First-principles data

We ran rev-vdW-DF2//r2SCAN+rVV10 on the reaction SiH3CH3(g) + H* → SiH2CH3* + H2(g) (exchange with a surface group; the molecule's Si atom gives one of its own H atoms to the leaving group, and takes the surface's) at a surface Si atom on H/Si(110) (lateral cell size 1.25 nm²) (remark: not checked against measurements; a lower path may exist) and found that its Ea (from the adsorbed state) is 2.40 eV, its ETS relative to the separated reactants is 2.17 eV, its ΔE‡_rev (adsorbed products → TS) is 2.34 eV and its overall barrier height including desorption, max(Ej − Ei) over all states i and later states j is 2.40 eV. We ran HISS on O-vacancy defect near the interface of an amorphous HfO2 film on amorphous Al2O3 (0.9 Å into the amorphous HfO2 from interface 1, total charge 0, reaction: among the atoms of the O vacancy + H2, a step that breaks Hf-H, Hf-H and Al-H and forms Hf-H, Hf-H and Al-H) (remark: one path at one site in one model; a more direct path may be much lower; not checked against measurements) and found that its ETS relative to neutral site + H2(g) is 0.94 eV. When a free-standing (100) film of 6 cation layers cut from β (C2/m) Ga2O3 (indexed on a 12.2 × 3.0 × 5.8 Å cell, 2×1 cell, bare) is calculated with r2SCAN+rVV10 (remark: the same calculation in HSE06 missed its lab check; the k-mesh can miss a band edge), the mean bulk-based ionization potential (IP) of the top and bottom surfaces is 7.33 eV. We ran r2SCAN on S at the C position in 4H-carborundum (C_h site, net magnetic moment 0 μB when the charge is +2 and 1 μB when it is +1) (remark: from an extrapolated curve; such values missed their lab check) and found that its relaxation energy in charge state +1, from the equilibrium geometry of charge state +2 is 0.39 eV and its Huang–Rhys factor on the q = +1 potential energy surface, starting from the q = +2 structure is 8.1. We ran r2SCAN+rVV10 on the reaction Ru(tmm)(CO)3 → Ru(tmm)(CO)2* + CO* (Ru(tmm)(CO)3 = tricarbonyl(trimethylenemethane)ruthenium) at a full inhibitor layer of benzotriazole (bound by benzotriazole → C6H4N3* + ½ H2; 4.7 per nm²) on clean Cu(111) (slab cell with a surface area of 1.48 nm²) (remark: not checked against measurements; a surface atom is drawn up, over an unknown barrier; from a constrained structure, not a true saddle) and found that its TS energy relative to separated reactants is 2.72 eV, its Ea from the adsorbed state is 3.18 eV and its ΔETS = ETS(with inhibitor) − ETS(without inhibitor), best site on each surface is 3.48 eV. We ran r2SCAN ΔSCF on r2SCAN+rVV10 geometries on a surface Hf atom (bonded to 6 O, and to O of the adsorbate; 3.3 Å below the adsorbate-free surface's top heavy atom) beside intact adsorbed CF3COOH on amorphous HfO2 surface with OH at an areal density of 6.7 nm⁻² (adsorbed at a surface density of 0.84 × 10¹⁴ per cm²) (remark: its lab check passed, but had no case like this; one small patch, and a learned potential made the glass; its calibration, in a metal, may not carry over; at best metastable, as a reacted form is lower; a bond of the surface opens; less sure for a transition metal in a compound) and found that its binding energy Eb of the hafnium 4f7/2 level with respect to the vacuum level of the surface without adsorbates (calibrated to one measured line) is 20.69 eV. When a Ga atom (bonded to 4 O at 1.81 to 1.99 Å) in amorphous Ga-Zn oxide (Ga:Zn = 1:2) (defect-free, quenched sample 2) is calculated with HSE06 on r2SCAN geometries (remark: such values missed their lab check; a learned potential made the glass), the ⁷¹Ga C_Q is 28.7 MHz. We ran r2SCAN+rVV10 on rescaled PBEsol geometries on a (110) slab of columbium (Nb) (Im-3m) (no reconstruction) (remark: not checked against measurements) and found that its work function is 4.7 eV. Experimentally, the (110) surface of Nb (Im-3m) has a work function of 4.63 eV ((110) face).